With PBE, we obtain for Sb(Ge) in a sheet of germanium telluride (25% Sb doping) an electron work function of 3.7 eV.
Calculations on the (100) surface of ThCr2Si2-type BaPd2As2 (I4/mmm) (6.7 Å film) with LDA yield an electron work function of 3.7 eV.
Calculations on a (100)-oriented slab of WRuO4 (film thickness ca. 10 Å, Miller indices {110} in the underlying tetragonal lattice, S substitution at the outermost O positions) with PBE yield an electron work function of 4.8 eV.
With r2SCAN, we obtain for the (110) surface of bcc molybdenum (17.9 Å slab) an electron work function of 4.6 eV. Experimentally, it has a work function of 4.95 eV ((110) face).
With LDA, we obtain for the (11-20) surface of CoCuSn2 (P-3m1, no. 164) (8.0 Å slab) an electron work function of 4.5 eV.
Calculations on the (111) surface of Cu (Fm-3m) (10.3 Å film) with PBEsol yield an electron work function of 4.9 eV. In the lab, it shows a work function of 4.86 eV (single crystal, (111) face, photoelectric).
Calculations on the (100) surface of AgCuIn4 (I422) (6.9 Å film) with r2SCAN yield an electron work function of 4.2 eV.
Calculations on the (001) surface of C54 titanium digermanide (11.0 Å slab) with r2SCAN yield an electron work function of 4.2 eV.
With PBE, we obtain for the (110) surface of molybdenum monocarbide (F-43m, no. 216) (4.9 Å slab) an electron work function of 4.7 eV. In experiments on MoC (phase not stated), the work function is 3.8 eV.
Calculations on the (100) surface of FeCoNi (C2/m, no. 12) (17.8 Å slab) with r2SCAN (remark: doubtful) yield an electron work function of 5.0 eV.
With WC, we obtain for the (11-20) surface of MnCo (P-6m2, no. 187) (6.1 Å slab) (remark: doubtful) an electron work function of 4.2 eV.
Calculations on the (100) surface of CaPd2As2 (I4/mmm) (4.3 Å film) with LDA yield an electron work function of 4.4 eV.
Calculations on the (100) surface of dimanganese antimonide (P4/nmm, no. 129) (7.7 Å slab) with PBEsol (remark: not the ground state; doubtful: the cells may differ in a second way, such as a distortion that only some of them made, so their differences needn't come from the stated change) yield an electron work function of 4.3 eV.
With optB88-vdW, we obtain for a (001)-oriented slab of ordered PtGe0.5Si0.5 (slab thickness of about 7 Å, surface indexed in the ordered cell) an electron work function of 5.0 eV.
With PBE, we obtain for the (001) surface of NbPdSi (Pnma) (7.5 Å film) an electron work function of 4.2 eV.
Calculations on the (010) surface of VTaO4 (Cmmm, no. 65) (10.1 Å slab) with PBE yield an electron work function of 4.9 eV.
With PW91, we obtain for the (001) surface of indium bismuthide (P4/nmm, no. 129) (19.5 Å slab) an electron work function of 4.3 eV.
With PBEsol, we obtain for the (100) surface of AuIn4 (C2/m) (9.2 Å film) an electron work function of 4.1 eV.
Calculations on the (110) surface of TiHfCN (P4/mmm, no. 123) (8.9 Å slab) with PBEsol yield an electron work function of 3.3 eV.
Calculations on a (010)-oriented slab of cobalt monoboride (~11 Å thick, outermost B replaced by C) with PBEsol yield an electron work function of 4.5 eV.
With LDA, we obtain for the (101) surface of Hf2Si (I4/mcm) (14.0 Å film) an electron work function of 3.7 eV.
With RPBE, we obtain for the (100) surface of TiPtSi2 (Pmn21, no. 31) (4.0 Å slab) an electron work function of 4.3 eV.
Calculations on the (110) surface of ordered Ta0.5Nb0.5Ru (P4/mmm, no. 123) (8.7 Å slab) with r2SCAN yield an electron work function of 4.7 eV.
With PBEsol, we obtain for a (001)-oriented slab of hafnium digermanide (slab thickness of about 9 Å) an electron work function of 4.3 eV.